Computed values

We ran RS-DDH on monoclinic N<sub>2</sub>S<sub>3</sub>O<sub>2</sub> [C2/c] and found that its calculated band gap is 3.01 eV.
We ran optB88-vdW on ScGaSe2O6F2 [Pm] (lattice fixed to that of LuScSe2O6F2) and found that its calculated band gap is 2.11 eV.
When tetragonal WRu<sub>3</sub>Ga<sub>2</sub> [P4/mmm] is calculated with HSE06, the calculated band gap is 0.00 eV.
Measurements on unstrained SiO2 (hexagonal, P3121) find a band gap of 8.9 eV (direct). We ran r2SCAN on low quartz (SiO<sub>2</sub>) (shear strain of +4.5% between the [1-100] and [0001] directions) and found that its calculated band gap is 6.55 eV.
We ran HSE06 on LaPdZn2Si [I4mm] and found that its calculated band gap is 0.00 eV.
We ran HSE06+D3(BJ) on trigonal TlSnSe<sub>3</sub> [P-31m] and found that its calculated band gap is 0.00 eV.
We ran HSE06 on trigonal Ag<sub>2</sub>GeSTe<sub>2</sub> [P3m1] and found that its calculated band gap is 0.00 eV.
We ran HSEsol on Mg3ZnCd [Imm2] (at 1.5 GPa) and found that its calculated band gap is 0.00 eV.
We ran r2SCAN on hexagonal Sc<sub>3</sub>Ga<sub>4</sub>Si<sub>2</sub> [P-62m] and found that its calculated band gap is 0.00 eV.
When orthorhombic KNaO [Cmce] is calculated with MS2, the calculated band gap is 1.46 eV.
When rhombohedral MgPt<sub>3</sub>S<sub>8</sub> [R-3m] is calculated with M06-SX, the calculated band gap is 0.00 eV.
We ran HSE12 on triclinic ordered Al<sub>0.75</sub>Ga<sub>0.25</sub>O [P1] (+2.4% [001] uniaxial strain) and found that its calculated band gap is 3.61 eV.
We ran HSE06 on tetragonal Sr<sub>3</sub>Al [P4/mmm] and found that its calculated band gap is 0.00 eV.
We ran PBEsol on B4Ba2CoIr2Rh [C222, orthorhombic] (remark: doubtful: it relaxed to a cell whose proportions differ from the given one's by over 8%) and found that its calculated band gap is 0.00 eV.
Measurements on As2Se3 (P21/c) find a band gap of 1.99 eV (single crystal, 10 K, electroabsorption). When rhombohedral As<sub>2</sub>Se<sub>3</sub> [R-3m] is calculated with N12-SX, the calculated band gap is 0.86 eV.
When rhombohedral ScNaO<sub>2</sub> [R-3m] is calculated with r2SCAN, the calculated band gap is 2.34 eV.